DFT results

## orthorhombic Ti$_{2}$TaIr (space group Ama2)
PET-MAD-S 1.6 (machine-learned potential) results
volume: 16.1 Å³ per atom

## InNF (space group C2/m)
r²SCAN+rVV10 results
volume: 20.1 Å³ per atom

## CsClF6 (space group R-3)
PET-MAD-S 1.6+D3(BJ) (machine-learned potential) results
shear modulus (Hill average): 7.16 GPa
Young's modulus (Hill average): 19.05 GPa
elastic constant C11: 37.00 GPa
elastic constant C12: 12.95 GPa
elastic constant C13: 6.30 GPa
elastic constant C33: 44.20 GPa

## trigonal TaW$_{3}$SSe$_{7}$ (space group P3m1), ε = -1.5% along [11-20], all other strain components zero
r²SCAN+D3(BJ) results
calculated band gap: 0.00 eV

## C10H8Br2Fe (space group P21), at 2 GPa
HSE06+D3(BJ) results
calculated band gap: 4.83 eV

## triclinic InSeCl$_{7}$ (space group P1), under 2 GPa pressure
HSE06+D3 results
volume: 26.2 Å³ per atom

## tetragonal NbRu$_{5}$CoAl$_{5}$ (space group I-4m2)
HSE06 results
remark: doubtful: it includes the strain energy of another functional's geometry
formation energy: -0.81 eV per atom

## Ir3Ni (space group R-3m)
TM results
density of states within about 0.2 eV of the Fermi level: 1.191 states/eV per atom
mean Fermi velocity: 4.341 10⁵ m/s
spin polarisation near the Fermi level: -13.12 %
largest spin moment on one atom: 0.304 μB

## face-centered cubic Ti
PBEsol results
elastic constant C44: 60.25 GPa
Poisson's ratio (Hill average): 0.350
longitudinal speed of sound in a polycrystal: 5.885 km/s
transverse speed of sound in a polycrystal: 2.827 km/s
elastic Debye temperature: 371.1 K
measured: Ti (P63/mmc): Poisson's ratio = 0.32 (commercially pure), longitudinal speed of sound = 6100 m/s (298 K), transverse speed of sound = 3125 m/s (298 K); Ti (phase not stated): Debye temperature = 420 K (calorimetric, from low-temperature heat capacity)

## orthorhombic Sr$_{4}$Au$_{3}$Sn (space group Pmm2)
r2SCAN results
volume: 30.9 Å³ per atom

## SnGeSi2N4 (space group I-4)
r2SCAN results
density: 4.969 g/cm³
mean distance to the nearest neighbour: 1.924 Å
lattice constant a: 5.135 Å
lattice constant c: 7.693 Å
mean distance from the Sn site to its 4 nearest neighbours: 2.507 Å

## monoclinic Li$_{2}$CdSiS$_{2}$Se$_{2}$ (space group C2)
PBEsol results
electron effective mass: 0.22 electron masses

## trigonal BaIrAlO$_{6}$ (space group P-31c)
r2SCAN results
density: 5.862 g/cm³
mean distance to the nearest neighbour: 1.982 Å
lattice constant a: 5.102 Å
lattice constant c: 11.38 Å

## monoclinic CdGeZn$_{2}$O$_{4}$ (space group P2/m)
PBEsol results
electron effective mass: 0.48 electron masses

## NbV3Rh12 (space group Im-3m)
optB86b-vdW results
density of states within about 0.4 eV of the Fermi level: 0.742 states/eV per atom

## Mo4SiC2P (space group P-6m2)
PBEsol results
density of states within about 0.2 eV of the Fermi level: 0.625 states/eV per atom

## rhombohedral ordered Zn$_{0.25}$Hg$_{0.75}$S (space group R3m)
r2SCAN results
volume: 24.4 Å³ per atom

## tetragonal MgV$_{2}$O$_{4}$ (space group I4$_{1}$/amd), under 10 GPa pressure
r2SCAN results
lattice constant a: 5.762 Å
lattice constant c: 8.452 Å
density: 4.501 g/cm³
mean distance to the nearest neighbour: 1.929 Å
shortest distance from O to its first shell of neighbours: 1.908 Å
longest distance from O to its first shell of neighbours: 2.022 Å
measured: MgV2O4 (magnesiocoulsonite, spinel, Fd-3m) at ambient pressure: density = 4.31 g/cm³ (natural mineral)

## cubic TaNiAgAl (space group F-43m)
HSE12 results
bulk modulus: 163 GPa

## orthorhombic Mn$_{2}$CoPt (space group Cmmm), same cell size and shape as Mn$_{2}$CoNi
PBEsol results
remark: doubtful
magnetic moment: 0.16 μB per atom

## tetragonal Pb$_{3}$SeTe$_{2}$ (space group I4/mmm)
revTPSS results
formation energy: -0.43 eV per atom

## CuAl2S3I (space group Cm)
HSE06 results
calculated smallest direct gap: 2.801 eV

## orthorhombic YPt$_{2}$B$_{2}$ (space group Fddd)
SCAN results
remark: doubtful: it includes the strain energy of another functional's geometry
formation energy: -0.80 eV per atom

## rhombohedral Pb$_{2}$SiC (space group R3m), under 0.5 GPa pressure
r2SCAN results
density of states within about 0.2 eV of the Fermi level: 0.283 states/eV per atom

## orthorhombic BaAuZn (space group Cmcm)
PET-OMAD-S (machine-learned potential) results
elastic Debye temperature: 149.4 K

## monoclinic Al$_{2}$SeSCl$_{2}$ (space group Pm)
r²SCAN+D4 results
formation energy: -1.45 eV per atom

## YScS (space group P4/nmm)
r2SCAN results
bulk modulus: 82 GPa

## rhombohedral La$_{2}$Te$_{2}$S (space group R-3m)
rev-vdW-DF2 results
volume: 34.7 Å³ per atom

## monoclinic ZrS$_{3}$ (space group P2$_{1}$/m), +6.75% shear, axes [001] and [010]
SCAN+rVV10 results
electron effective mass: 0.74 electron masses

## Ga2AlN3 (space group P3m1), +2% biaxial strain in the (0001) plane
GW (G₀W₀@HSE06) results
calculated smallest direct gap: 4.176 eV
measured: Ga2AlN3 (alloy, P63mc): band gap = 4.09 eV (film, photoluminescence peak)

## rhombohedral RbSbTe$_{2}$ (space group R3m)
PBEsol results
volume: 36.5 Å³ per atom

## monoclinic C$_{13}$H$_{10}$N$_{4}$S$_{5}$ (space group C2), under 2 GPa pressure
rVV10 results
lowest optical phonon at the zone centre (negative if imaginary): -34.17 cm⁻¹